compound & space group & case & method & result & lab value \\
\hline
orthorhombic AlO(OH) & Pmn2_1 & - & vdW-DF3-opt2 & c33 354 GPa; c44 172 GPa; c66 128 GPa & - \\
orthorhombic KNb3O8 & Cmcm & - & r2SCAN+D4 & average volume per atom 15 Å³/atom & volume 14.91 Å³/atom (diffraction) \\
Ca2Fe2O5 & Pnma & - & PBE0 & bulk modulus B 138 GPa & - \\
chalcopyrite CdSiAs2 & - & - & B3LYP & formation energy from the elements -0.2 eV/atom & formation enthalpy -74.5 kJ/mol \\
hexagonal Mn5Si3 & - & - & r2SCAN+rVV10 & spin moment per Mn atom 3.24 μB & ordered moment 2.3 μB (for Mn, the largest of the sites' moments) \\
monoclinic CuMnO2 & C2/m & - & revPBE & lattice parameter a 5.842 Å; lattice constant b 2.903 Å; length of lattice vector c 5.947 Å; β angle 103.60 degrees & a = 5.592, b = 2.883, c = 5.892 Å (on the paper's own axes) \\
Heusler Co2MnSn & - & - & revPBE+D3 & formation energy from the elements -0.2 eV/atom & formation enthalpy -62.5 kJ/mol (give or take 0.029, at 298 K, by direct synthesis calorimetry) \\
tetragonal NiTa2O6 & P4_2/mnm & structure from r2SCAN with a Hubbard U correction & CAM-B3LYP & calculated minimum vertical gap between the valence and conduction bands 7.64 eV & - \\
lillianite (Pb3Bi2S6) & - & - & AM05 & average volume per atom 26 Å³/atom & volume 25.89 Å³/atom (diffraction) \\
orthorhombic Li4GeS4 & Pnma & - & PBEsol & formation energy from the elements -1.1 eV/atom & - \\
BaMnF4 & Cmc21 & - & vdW-DF3-opt2 & calculated E_gap 2.5 eV & - \\
TaMn2 Laves phase & - & - & vdW-DF-cx & formation energy from the elements -0.3 eV/atom & formation enthalpy -43 kJ/mol (give or take 0.026, by direct synthesis calorimetry) \\
hcp Tm & P6_3/mmc & - & MS2 & longitudinal elastic wave velocity 3.10 km/s; transverse speed of sound 1.86 km/s; ΘD 200 K & longitudinal speed of sound 3.009 km/s (293 K), transverse speed of sound 1.809 km/s (293 K), Debye temperature 200 K (0 K, from elastic constants) \\
tetragonal V5Si3 & - & - & rVV10 & formation energy from the elements -0.5 eV/atom & formation enthalpy -395 kJ/mol \\
Li3NiCoMnO6 & C2 & - & r2SCAN+U & lattice parameter a 4.962 Å; lattice constant b 8.574 Å; length of lattice vector c 5.014 Å; β angle 109.40 degrees & - \\
CrB-type NbB & Cmcm & - & PBEsol & longitudinal elastic wave velocity 8.55 km/s; transverse speed of sound 5.25 km/s; ΘD 769 K & Debye temperature 566 K (calorimetric, traces of Nb3B2, low-temperature specific heat) \\